r²SCAN gives tetragonal ordered InP0.25As0.75 [P-4m2, no. 115] a volume per atom of 27.8 Å3/atom.
HSE gives tetragonal Ni3In [I4/mmm, no. 139] a Debye temperature from elastic constants of 339.3 K. Experiment gives Ni3In (P63/mmc) a Debye temperature of 297 K (single crystal, calorimetric, low-temperature specific heat).
HSE gives triclinic NiO2F2 [P-1, no. 2] (uniaxially strained by -2.4% along [010]) a calculated bandgap energy of 2.20 eV.
OFR2 predicts that CsKH2Br4 [I422] has a m_e* of 0.37 m_0.
r²SCAN gives cubic LiScNiSi [F-43m, no. 216] a reciprocal of the direction-averaged inverse hole effective mass of 0.394 m_0.
GGA-PBEsol predicts that tetragonal CdZnGeSe4 [I-4, no. 82] has a bulk elastic modulus of 39 GPa.
HSE predicts that hexagonal TiSiC2 [P63mc, no. 186] has a calculated smallest direct gap of 1.712 eV.
r²SCAN predicts that NaTl2AlF6 [Fm-3m] has an E_f of -2.99 eV/atom.
PET-OMat-S (machine-learned potential) predicts that TiCu4 [I4/m] has a shear modulus (VRH average) of 47.70 GPa, a Young's modulus (Voigt–Reuss–Hill average) of 128.2 GPa, a stiffness matrix element C11 of 176.2 GPa, a stiffness matrix element C12 of 105.9 GPa, a stiffness matrix element C13 of 124.1 GPa and a stiffness matrix element C33 of 170.1 GPa.
r²SCAN predicts that monoclinic KRbTlI3 [C2/c, no. 15] has an average high-frequency dielectric constant of 3.364 and a n_avg (long-wavelength limit, mean over directions) of 1.834.
PET-OMat-S (machine-learned potential) gives hexagonal Pd2Si3 [P63/mmc, no. 194] a lowest zone-center optical phonon frequency (negative if imaginary) of 47.27 cm^-1.
r²SCAN predicts that trigonal BaHfV2O8 [P-3m1, no. 164] (ε_biax = +1% in the (10-10) plane) has a c-axis lattice parameter of 7.365 Å, a crystal density of 4.500 g/cc, a mean nearest-neighbour (NN) spacing of 1.822 Å, a smallest first-neighbour distance of barium of 2.860 Å, a longest Ba bond length in the first coordination shell of 2.878 Å and an out-of-plane strain normal to (10-10) of -0.840 %.
r²SCAN gives Ga3SnCN3 [Pm] a volume per atom of 12.6 Å3/atom.
r²SCAN gives monoclinic Pd4Ni [C2/m, no. 12] (remark: doubtful) a magnetic moment of 0.49 μB per atom.
HSE predicts that orthorhombic In2GaBP3Sb [Amm2, no. 38] has a volume per atom of 22.2 Å3/atom.
GGA-PBEsol gives tetragonal MgHfZn [P4/nmm, no. 129] a room-temperature resistivity of 38.9 uOhm cm.
r²SCAN predicts that orthorhombic Zn3TeO2 [Cmc21, no. 36] has a reciprocal of the direction-averaged inverse hole effective mass of 0.744 m_0, a maximum phonon frequency at Γ (simulation cell) of 476.3 cm^-1 and a mixing energy relative to ZnO and ZnTe in the P63mc structure of 151.1 meV/atom.
GGA-PBEsol predicts that tetragonal Ag2GeMoN4 [I-4, no. 82] (using the Na2GeMoN4 cell parameters) (remark: without LO-TO splitting) has a highest optical phonon frequency at Γ of 884 cm^-1.
PET-OMat-S (machine-learned potential) gives cubic Mo3Sb [Pm-3n, no. 223] a volume per atom of 16.7 Å3/atom.
HSE predicts that tetragonal MgTiAgIn [P4mm, no. 99] has a density of electronic states g(E) within roughly 0.2 eV on either side of the Fermi level of 0.455 states/eV per atom and a ⟨v_F⟩ of 5.768 10⁵ m/s.
HSE predicts that ZrAuAl2 [P4/mmm] has a volume per atom of 17.4 Å3/atom.
PET-MAD-S 1.6 (machine-learned potential) gives trigonal GeSi5C5Sn [P3m1, no. 156] a volume per atom of 12.7 Å3/atom.
SevenNet-0 (machine-learned potential) predicts that tetragonal CrGe2 [I4/mmm, no. 139] (using the CrSi2 cell parameters) (remark: without LO-TO splitting) has a highest optical phonon frequency at Γ of 369 cm^-1.
r²SCAN predicts that trigonal ScAl2N3 [P3m1, no. 156] (at p = 12 GPa) has a calculated smallest direct gap of 3.528 eV.
PBE0+SOC predicts that orthorhombic NaIn2I3 [Immm, no. 71] (ε_biax = -3% in the (010) plane) has a calculated bandgap energy of 2.48 eV.
MGGAC predicts that B19 VPt (uniaxially strained by -1.6% along [010]) has a calculated bandgap energy of 0.00 eV.
r²SCAN gives trigonal Ba2H3Br [P-3m1, no. 164] (using the Ba2H3I cell parameters) a calculated bandgap energy of 2.73 eV.
r2SCAN+D4 gives Zn3CdS4 [P-43m] a maximum phonon frequency at Γ (simulation cell) of 328.3 cm^-1 and a mixing energy relative to ZnS and CdS in the F-43m structure of 17.08 meV/atom.
HSE12+SOC predicts that rhombohedral LiAlSnPbO6 [R3, no. 146] (remark: doubtful: it includes the strain energy of another functional's geometry) has a mixing energy relative to LiAlPb2O6 and LiAlSn2O6 in the R3 structure of -3.702 meV/atom.
r²SCAN predicts that V2AlC MAX phase (ε_biax = -1.5% in the (11-20) plane) (remark: without LO-TO splitting) has a highest optical phonon frequency at Γ of 726 cm^-1.
BLYP gives cubic LiTiRhPb [F-43m, no. 216] a volume per atom of 17.2 Å3/atom.
r²SCAN gives Y3Hf2ZrP6 [C2/m] a crystal density of 6.177 g/cc, a mean nearest-neighbour (NN) spacing of 2.684 Å, an a-axis length of 6.645 Å, a unit-cell parameter b of 11.51 Å, a c-axis lattice parameter of 6.710 Å and a conventional unit-cell parameter β of 109.3 °.